Calculated properties

Task: estimate the GGA-PBEsol result for PdCu7 in No. 25.
Answer: density 9.582 g cm⁻³, mean nearest-neighbour distance 2.515 Å, a 2.609 Å, b lattice parameter 4.185 Å, c lattice constant 8.747 Å and Cu-site bond length averaged over the 12 nearest neighbours 2.562 Å

Q: What does DFT-LDA give for Ca2TiRuO6 in P4/mmm?
A: The density is 4.898 g cm⁻³, the mean nearest-neighbour distance is 2.048 Å, the a is 5.415 Å, the c lattice constant is 3.758 Å and the Ca-site bond length averaged over the 12 nearest neighbours is 2.691 Å.

Task: estimate the GGA-PBE result for GeScGaTe4 in No. 119.
Answer: density 5.680 g cm⁻³, mean nearest-neighbour distance 2.916 Å, a 5.832 Å, c lattice constant 11.99 Å and Ga-site bond length averaged over the 6 nearest neighbours 2.951 Å

Task: estimate the DFT-LDA result for SrCN2 (strontium cyanamide) in No. 166.
Answer: density 5.443 g cm⁻³, mean nearest-neighbour distance 2.029 Å, a 2.887 Å, c lattice constant 16.19 Å and C-site bond length averaged over the 6 nearest neighbours 1.883 Å

Task: estimate the GGA-PBEsol result for PbZnSb4O12 in P-31m.
Answer: density 6.733 g cm⁻³, mean nearest-neighbour distance 2.036 Å, a 5.253 Å, c lattice constant 9.819 Å and Zn-site bond length averaged over the 6 nearest neighbours 2.161 Å

Task: estimate the GGA-PBE result for ScZr2Al in No. 225.
Answer: density 5.012 g cm⁻³, mean nearest-neighbour distance 3.014 Å, a 6.960 Å and Sc-site bond length averaged over the 8 nearest neighbours 3.014 Å

Task: estimate the GGA-PBEsol result for KCo2Ga9 in P6/mmm.
Answer: density 6.316 g cm⁻³, mean nearest-neighbour distance 2.515 Å, a 7.914 Å, c lattice constant 3.803 Å and d_avg (Ga site to first-shell neighbours) 2.748 Å

Q: What does r2SCAN meta-GGA give for In3As2Sb in No. 156?
A: The density is 5.552 g cm⁻³, the mean nearest-neighbour distance is 2.683 Å, the a is 4.427 Å, the c lattice constant is 21.72 Å and the In-site bond length averaged over the 4 nearest neighbours is 2.714 Å.

Q: What does DFT-LDA give for BaTiAg2Sb4 in No. 99?
A: The density is 7.627 g cm⁻³, the mean nearest-neighbour distance is 2.915 Å, the a is 4.257 Å, the c lattice constant is 10.67 Å and the Ti-site bond length averaged over the 12 nearest neighbours is 3.113 Å.

Q: What does rVV10 give for VMnP2S6 in No. 5?
A: The density is 2.995 g cm⁻³, the mean nearest-neighbour distance is 2.164 Å, the a is 5.985 Å, the b lattice parameter is 10.38 Å, the c lattice constant is 6.725 Å and the cell angle beta (conventional cell) is 107.1 °.

Q: What does PBE+D3(BJ) give for In2NBr in No. 160?
A: The density is 5.654 g cm⁻³, the mean nearest-neighbour distance is 2.544 Å, the a is 3.618 Å, the c lattice constant is 25.14 Å and the Br-site bond length averaged over the 4 nearest neighbours is 2.973 Å.

Task: estimate the r2SCAN meta-GGA result for Pb2HfSnO6 in P4/mmm.
Answer: density 9.696 g cm⁻³, mean nearest-neighbour distance 2.210 Å, a 4.116 Å, c lattice constant 8.164 Å and Sn-site bond length averaged over the 6 nearest neighbours 2.045 Å

Q: What does GGA-PBE give for Sr2MnPtO6 in No. 123?
A: The density is 7.027 g cm⁻³, the mean nearest-neighbour distance is 2.105 Å, the a is 3.967 Å, the c lattice constant is 7.827 Å and the Mn-site bond length averaged over the 6 nearest neighbours is 1.955 Å.

Q: What does GGA-PBE give for Au4Al5Ga3 in No. 111 (P-42m chemical order, 58% hetero-pairs)?
A: The density is 8.320 g cm⁻³, the mean nearest-neighbour distance is 2.627 Å, the a is 6.072 Å and the c lattice constant is 6.128 Å.

Task: estimate the GGA-PBE result for BaCu2PCl in I4mm.
Answer: density 4.434 g cm⁻³, mean nearest-neighbour distance 2.634 Å, a 4.120 Å, c lattice constant 14.60 Å and Cl-site bond length averaged over the 9 nearest neighbours 3.457 Å

As measured, TaRu2Al (Fm-3m) has a = 6.13 Å (powder X-ray diffraction).
Task: estimate the GGA-PBEsol result for Heusler TaRu2Al in No. 225.
Answer: density 11.88 g cm⁻³, mean nearest-neighbour distance 2.651 Å, a 6.121 Å and Ta-site bond length averaged over the 8 nearest neighbours 2.651 Å

Q: What does GGA-PBEsol give for MnCoPt2 in No. 47?
A: The density is 15.70 g cm⁻³, the mean nearest-neighbour distance is 2.638 Å, the a is 2.701 Å, the b lattice parameter is 3.657 Å, the c lattice constant is 5.396 Å and the Pt-site bond length averaged over the 12 nearest neighbours is 2.662 Å.

Q: What does GGA-PBE give for Pt4Zn3Ga3 in No. 10?
A: The density is 11.76 g cm⁻³, the mean nearest-neighbour distance is 2.544 Å, the a is 5.300 Å, the b lattice parameter is 4.259 Å, the c lattice constant is 7.419 Å and the cell angle beta (conventional cell) is 90.12 °.

In the lab, TiTe2 (P-3m1) shows a density of 6.28 g/cm³.
Q: What does rev-vdW-DF2 give for TiTe2 in R3m?
A: The density is 6.204 g cm⁻³, the mean nearest-neighbour distance is 2.787 Å, the a is 3.741 Å, the c lattice constant is 20.07 Å and the Ti-site bond length averaged over the 6 nearest neighbours is 2.790 Å.

Task: estimate the GGA-PBE result for Ta3SnSe6 in P63/mcm.
Answer: density 7.738 g cm⁻³, mean nearest-neighbour distance 2.648 Å, a 6.055 Å, c lattice constant 15.35 Å and Se-site bond length averaged over the 3 nearest neighbours 2.617 Å

Task: estimate the GGA-PBEsol result for GaAlNAs in No. 156.
Answer: density 4.673 g cm⁻³, mean nearest-neighbour distance 2.060 Å, a 3.567 Å, c lattice constant 5.987 Å and As-site bond length averaged over the 4 nearest neighbours 2.374 Å

Task: estimate the GGA-PBE result for Mg4Zn3O7 in No. 166 (R-3m chemical order, 43% hetero-pairs).
Answer: density 4.883 g cm⁻³, mean nearest-neighbour distance 2.132 Å, a 3.036 Å and c lattice constant 51.81 Å

Task: estimate the GGA-PBEsol result for CoNiAl2 in No. 31.
Answer: density 6.031 g cm⁻³, mean nearest-neighbour distance 2.425 Å, a 4.054 Å, b lattice parameter 4.736 Å, c lattice constant 4.921 Å and Al-site bond length averaged over the 8 nearest neighbours 2.515 Å

In the lab, LaAuSb2 (P4/nmm) shows a = 4.434, c = 10.472 Å (tetragonal ZrCuSi2 type, powder XRD).
Q: What does GGA-PBEsol give for LaAuSb2 in P4/nmm?
A: The density is 9.511 g cm⁻³, the mean nearest-neighbour distance is 3.010 Å, the a is 4.420 Å, the c lattice constant is 10.36 Å and the Au-site bond length averaged over the 8 nearest neighbours is 2.983 Å.

Task: estimate the r2SCAN meta-GGA result for Cd4S3Se in Pm.
Answer: density 4.949 g cm⁻³, mean nearest-neighbour distance 2.558 Å, a 10.29 Å, b lattice parameter 4.202 Å, c lattice constant 10.29 Å and cell angle beta (conventional cell) 109.6 °

Task: estimate the GGA-PBEsol result for SnZnSeTe in No. 6.
Answer: density 5.792 g cm⁻³, mean nearest-neighbour distance 2.557 Å, a 4.257 Å, b lattice parameter 4.192 Å, c lattice constant 6.337 Å and cell angle beta (conventional cell) 98.00 °

Task: estimate the r2SCAN meta-GGA result for HfNbN2 in No. 10.
Answer: density 11.18 g cm⁻³ and mean nearest-neighbour distance 2.229 Å

In the lab, TiSi (FeB type, Pnma) shows a density of 4.34 g/cm³.
Task: estimate the GGA-PBE result for TiSi (titanium monosilicide) in No. 166.
Answer: density 4.171 g cm⁻³, mean nearest-neighbour distance 2.704 Å, a 2.854 Å, c lattice constant 12.86 Å and Si-site bond length averaged over the 12 nearest neighbours 2.779 Å

Q: What does GGA-PBEsol give for TaNbC2 in No. 25?
A: The density is 10.92 g cm⁻³, the mean nearest-neighbour distance is 2.253 Å, the a is 2.857 Å, the b lattice parameter is 3.026 Å, the c lattice constant is 5.240 Å and the C-site bond length averaged over the 6 nearest neighbours is 2.257 Å.

Task: estimate the r2SCAN meta-GGA result for PtPdSi2 in No. 4.
Answer: density 9.931 g cm⁻³, mean nearest-neighbour distance 2.426 Å, a 3.555 Å, b lattice parameter 6.022 Å, c lattice constant 5.586 Å and cell angle beta (conventional cell) 90.01 °

Task: estimate the GGA-PBEsol result for MgZn4S4Se in No. 160.
Answer: density 3.994 g cm⁻³, mean nearest-neighbour distance 2.344 Å, a 3.865 Å, c lattice constant 47.53 Å and Mg-site bond length averaged over the 4 nearest neighbours 2.414 Å

Task: estimate the GGA-PBE result for GaVC2 in No. 160.
Answer: density 4.918 g cm⁻³, mean nearest-neighbour distance 1.916 Å, a 3.296 Å, c lattice constant 15.58 Å and Ga-site bond length averaged over the 4 nearest neighbours 2.042 Å